Computed values

At the r2SCAN level, Hf2ZrN4 (space group C2/m) shows an electronic permittivity by r2SCAN of 8.82.
According to r2SCAN, a (20-21)-oriented surface of La2RhGe3 (space group P6/mmm) has a surface energy of 0.95 J/m2.
At the r2SCAN level, a (101)-oriented surface of Sc2SiAs (space group Cmcm) shows a surface energy of 0.95 J/m2.
According to r2SCAN, the (010) surface of orthorhombic Sr2Ge (space group Pnma) has a semilocal ionisation energy of 2.84 eV and a semilocal electron affinity of 2.16 eV.
At the a hybrid's calculation of manganese's light (HSE06 ΔSCF on r2SCAN+U's structure, scaled to measurement) level, MgBe2Se3 (space group Cc) shows an energy of Mn²⁺'s emission of 2.081 eV.
At the r2SCAN, without spin-orbit coupling, over all directions level, In2(CN2)3 (space group R-3c) shows a mean electron mass of 0.82 m_e.
At the GW (G₀W₀@HSE06) level, Ag2CdSiO4 (space group I-4) (start: HSE06) shows a theoretical band gap of 2.07 eV.
According to r2SCAN+rVV10, NaBiO2 (space group C2/c) has a bulk modulus of 54 GPa.
According to r2SCAN, CsRu2S2 (space group I4/mmm) has a bulk modulus of 69 GPa.
According to r2SCAN, Sc3TcGa2 (space group P-3m1) has a density of 5.74 g/cm³, an energy above competing phases of -38 meV/atom, a cohesive energy of 4.63 eV/atom and a states at Fermi level of 0.25 per eV per atom.
According to r2SCAN+rVV10, YUTe6 (space group Amm2) has a volume of 30.4 Å³/atom.
At the the study of a defect (r2SCAN, against HSE06's band edges, with one trapped carrier's self-interaction removed) level, interstitial Be in Mg3HgS4 (space group P-43m) shows a defect's formation energy in mid-gap, under the growth that favours it of 1.04 eV and an interstitial's formation energy in mid-gap, from its element of -0.92 eV.
At the r2SCAN+rVV10 level, a (11-1)-oriented surface of Pb5Te7 (space group C2/m) (remark: perhaps lowered by a distortion) shows a surface energy of 0.25 J/m2.
According to evGW0 from r2SCAN, AgCdGaTe3 (space group I-42d) has a least direct gap by evGW0 of 1.54 eV.
At the r2SCAN+rVV10 level, CrTe5 (space group P2/m) (remark: with spin-orbit coupling) shows an energy above competing phases of 52 meV/atom.
At the r2SCAN+rVV10 level, Sr5In2Bi6 (space group Pbam) shows an energy of formation of -0.86 eV/atom.
At the r2SCAN level, Sc2Co5GaB2 (space group P4/mbm) shows a shear modulus of 117 GPa and a Young's modulus of 290 GPa.
According to the study of a defect (r2SCAN, against HSE06's band edges), the point defect Cu_Mg in magnesium orthovanadate (Mg3V2O8) (space group Cmce) has a defect's formation energy in mid-gap, under the growth that favours it of 0.29 eV.
According to r2SCAN, VFe6Ge (space group P4/mmm) has a bulk modulus of 181 GPa.
According to r2SCAN, Gd2NiPtO6 (space group P2_1/c) (remark: the magnetic order is undecided) has a largest atomic moment of 6.85 μB, a magnetisation of 1.60 T and a lead of parallel spins over the best other order of 0.0 meV per magnetic atom.
According to r2SCAN, a (321)-oriented surface of Ni3Ga7 (space group Im-3m) (no spin) has a surface energy of 1.33 J/m2.
According to r2SCAN, a (111)-oriented surface of pentatungsten trisilicide (W5Si3) (space group I4/mcm) has a surface energy of 2.13 J/m2.
According to r2SCAN+U+rVV10, Mg7Sb10O18Br8 (space group P-1) has a net moment of 0.00 μB/atom.
At the DD-RSH-CAM level, BaZn2O3 (space group Immm) shows a theoretical band gap by DD-RSH-CAM of 4.41 eV.
At the r2SCAN level, Zr2NiP (space group P2_1/m) shows a density of 6.76 g/cm³, an energy above competing phases of -34 meV/atom, a cohesive energy of 5.93 eV/atom and a states at Fermi level of 0.59 per eV per atom.
At the r2SCAN, against HSE06's band edges level, interstitial Co in monoclinic LaTaO4 (space group P21/c) shows a defect's donor level, below the conduction-band bottom of 0.96 eV, a defect's deepest level, from the nearer band edge of 1.97 eV and a defect's acceptor level, above the valence-band top of 4.06 eV.
According to r2SCAN+U, ZnV3O7 (space group Pnma) has a bulk modulus of 81 GPa.
At the r2SCAN level, Y2AlTe (space group Cmcm) shows a bulk modulus of 65 GPa.
According to r2SCAN, Zr3ON (space group R-3) has a net moment of 0.00 μB/atom.
At the r2SCAN level, Mn2V3O8 (space group P6_3mc) shows a largest atomic moment of 3.87 μB, a magnetisation of 0.00 T and a lead of parallel spins over the best other order of -23 meV per magnetic atom.
According to r2SCAN+rVV10, Ag2SiTe3 (space group Cmc2_1) has a net moment of 0.00 μB/atom.
According to r2SCAN, ordered Sr0.25Ca0.75O (space group Cmmm) has an electronic permittivity by r2SCAN of 3.53.